First-principles data

At the DFT-PBEsol level, tetragonal SrCa2BiN in P4/mmm shows a bulk modulus K of 55 GPa.
According to hybrid DFT (HSE06), tetragonal Na7O3(OH) in P4/nmm has a calculated smallest direct gap of 3.55 eV.
At the hybrid DFT (HSE06) level, rhombohedral Ag3InF6 in R-3 shows a calculated smallest direct gap of 2.73 eV.
According to DFT (r2SCAN), ZrO2 in P21/m has a shear modulus of 74 GPa and an E-modulus of 193 GPa. Experimentally, ZrO2 (monoclinic, P21/c) has a shear modulus of 97 GPa (polycrystal, extrapolated to zero porosity). Experimentally, ZrO2 (phase not stated) has a Young's modulus of 210 GPa (ceramic, sintered).
At the GW (G₀W₀@r²SCAN) level, hexagonal ZnMoN2 in P63/mmc (start: r²SCAN) shows a calculated VBM–CBM gap of 0.78 eV.
At the DFT (r2SCAN) level, monoclinic LiSr3Ca2YMg11N12 in Cm shows an atomic volume of 13.5 Å³/atom.
According to DFT (r2SCAN), tetragonal Pb2ZrO6 in P42/mnm (remark: no self-trapped carrier was found) has an EST (electron) of 0.00 eV.
At the DFT (r2SCAN) level, tetragonal Ba2LaSF5(101) surface in P4/nmm shows a surface energy γ of 0.48 J m-2.
According to hybrid DFT (HSE06), rhombohedral ZnMo6S14Cl10 in R3m has a calculated smallest direct gap of 3.02 eV.
At the DFT (r2SCAN) level, orthorhombic Na3InV2O8 in Pnnm shows a formation energy per atom of -2.36 eV atom⁻¹.
At the DFT (r2SCAN) level, rhombohedral BaLa3Sb3 in R3c shows a calculated density of 6.28 g cm⁻³, an energy above the lowest-energy combination of other phases of 42 meV per atom, an energy of cohesion of 4.38 eV atom⁻¹ and a DOS at the Fermi level of 0.98 per eV per atom.
According to r²SCAN+U, cubic Ba2CeIrO6 in Fm-3m has a net magnetic moment μ of 0.10 μ_B/atom.
At the r²SCAN+U level, Li2Ni3O2F4 in C2/m shows a net magnetic moment μ of 0.00 μ_B/atom.
According to DFT (r2SCAN), rhombohedral ThMgAsN in R-3m has a formation energy per atom of -1.49 eV atom⁻¹.
At the DFT (r2SCAN) level, rhombohedral Au4Ti11N8 in R-3m shows an atomic volume of 11.9 Å³/atom.
At the r²SCAN+rVV10 level, monoclinic Sr3AlN3(111) surface in C2/m shows a surface energy γ of 1.02 J m-2.
According to DFT (r2SCAN), orthorhombic Ni4InSn3 in Pmmn has an atomic volume of 17.1 Å³/atom.
At the r²SCAN0 level, monoclinic Sr3Y8CuF32 in Cm shows a calculated density of 4.65 g cm⁻³ and an energy above the lowest-energy combination of other phases of 58 meV per atom.
At the DFT (r2SCAN) level, Mg2RuF6 in P42/mnm shows a calculated VBM–CBM gap of 2.16 eV.
At the DFT (r2SCAN) level, triclinic Lu12Zr11PO41N in P1 shows a formation energy per atom of -3.62 eV atom⁻¹.
According to DFT (r2SCAN), monoclinic La2AsN in P21/m has an atomic volume of 24.9 Å³/atom.
At the DFT (r2SCAN) level, tetragonal ordered Hf0.25Zr0.75O2 in I-42m shows a calculated smallest direct gap of 4.78 eV.
According to r²SCAN+U, Ni7Al2O10 in Pmma has a bulk modulus K of 207 GPa.
According to r²SCANh, Ag3PdIn2(SO4)6 in P-1 (remark: the magnetic order is undecided) has a net magnetic moment μ of 0.03 μ_B/atom.
According to hybrid DFT (HSE06), orthorhombic YMgTa2N5 in Cmcm has a net magnetic moment μ of 0.00 μ_B/atom.
According to DFT (r2SCAN), monoclinic Zr4WC5 in C2/m has a bulk modulus K of 259 GPa.
At the r²SCAN+rVV10 level, AgGaP2S6 in P21 shows a bulk modulus K of 34 GPa.
According to r²SCAN+rVV10, Na7Mg8CdOF23 in Pm has a net magnetic moment μ of 0.00 μ_B/atom.
At the DFT (r2SCAN) level, cubic Ca3SbN in Pm-3m shows an atomic volume of 22.8 Å³/atom. In the lab, it shows a volume of 22.87 Å³/atom (diffraction).
At the DFT (r2SCAN) level, monoclinic Y2MgSiO6 in P21/c shows a calculated density of 5.24 g cm⁻³, an energy above the lowest-energy combination of other phases of 63 meV per atom and an energy of cohesion of 6.62 eV atom⁻¹.
According to hybrid DFT (HSE06), tetragonal NaBaHfSbO6 in P42/mmc has a calculated VBM–CBM gap of 5.36 eV.
At the hybrid DFT (HSE06) level, cubic Cs2NaLaH6 in Fm-3m shows a calculated VBM–CBM gap of 3.23 eV.